HSE06 run on ordered Na0.2Li0.8F (space group I4/m) finished: computed band gap = 10.60 eV
r2SCAN run on Ag3PO4 (space group Ccc2) finished: formation energy = -1.22 eV/atom [expt.: Ag3PO4 (P-43n): formation enthalpy -988.31 kJ/mol, or -1.2804 eV/atom]
r²SCAN+U run on Mn2VO4 (space group Cm) finished: density = 4.75 g/cm³, energy above competing phases = 75 meV/atom
r2SCAN run on As2P2Te (space group P212121) finished: mass that the first step takes up as O2 = 23.6 %
HSE06 run on Sr3Al2P4 (space group C2/c) finished: volume = 24.8 Å³/atom
r2SCAN run on Ce2AlGe2 (space group P4/mbm) finished: largest atomic moment = 0.89 μB, magnetisation = 0.00 T, size of the spin polarisation at Fermi level = 0.0 %, lead of parallel spins over the best other order = -10 meV per magnetic atom
r2SCAN run on CuFeS2 (space group P-42m) finished: formation energy = -0.51 eV/atom [expt.: CuFeS2 (tetragonal, I-42d): formation enthalpy -190.4 kJ/mol (298 K)]
r2SCAN run on MnNiSb (space group R-3m) finished: magnetic moment = 1.39 μB/atom [expt.: MnNiSb (half-Heusler, F-43m): saturation moment per atom 1.3 μB (approximate value)]
PBE run on Gd2NiCu3 (space group Pmc2_1) finished: formation energy = -0.28 eV/atom
r2SCAN run on ThMnCuGe2 (space group I-4m2) finished: formation energy = -0.52 eV/atom
r²SCAN+rVV10 run on KAg2NbSe4 (space group Ama2) finished: density = 4.75 g/cm³, energy above competing phases = 21 meV/atom, cohesive energy = 3.84 eV/atom
r²SCAN+rVV10 run on LaCrS3 (space group Pnma) finished: density = 4.87 g/cm³, energy above competing phases = -34 meV/atom, cohesive energy = 5.27 eV/atom [expt.: LaCrS3 (monoclinic, P21/c): density 4.22 g/cm³ (single crystal, X-ray density)]
r2SCAN run on Cu2HgSnTe4 (space group I-42m) finished: magnetic moment = 0.00 μB/atom
r2SCAN run on Ti2Cd5Al2B2 (space group P-6m2) finished: density = 6.58 g/cm³, cohesive energy = 3.47 eV/atom, states at Fermi level = 0.174 per eV per atom
PBEsol run on BaIn2O4 (space group P21/m) finished: formation energy = -1.98 eV/atom
r2SCAN run on Ba2Cd17 (space group R-3m) finished: density = 7.88 g/cm³, energy above competing phases = 12 meV/atom, cohesive energy = 1.38 eV/atom, states at Fermi level = 0.39 per eV per atom
HSE06 run on KTaN2 (space group P4_12_12) finished: computed least direct gap = 3.24 eV [expt.: KTaN2 (Pbca): band gap 2.5 eV (powder, diffuse reflectance)]
r²SCAN+rVV10 run on ordered Cs0.5Rb0.5TcI3 (space group Fm-3m) finished: magnetic moment = 0.00 μB/atom
r2SCAN run on UWN2 (space group Pnma) finished: bulk modulus = 261 GPa
r2SCAN run on SrCrF6 (space group R-3) finished: computed band gap = 0.68 eV
r²SCAN+rVV10 run on Na3GaP2 (space group Ibam) finished: computed band gap = 1.44 eV
r2SCAN run on ThMn2GaC (space group Cmcm) finished: volume = 16.4 Å³/atom
DD-r²SCANH run on bertrandite Be4Si2O7(OH)2 finished: computed band gap = 10.39 eV
r²SCAN+rVV10 run on rock-salt ErSb (remark: 4f moments left out) finished: magnetic moment = 0.00 μB/atom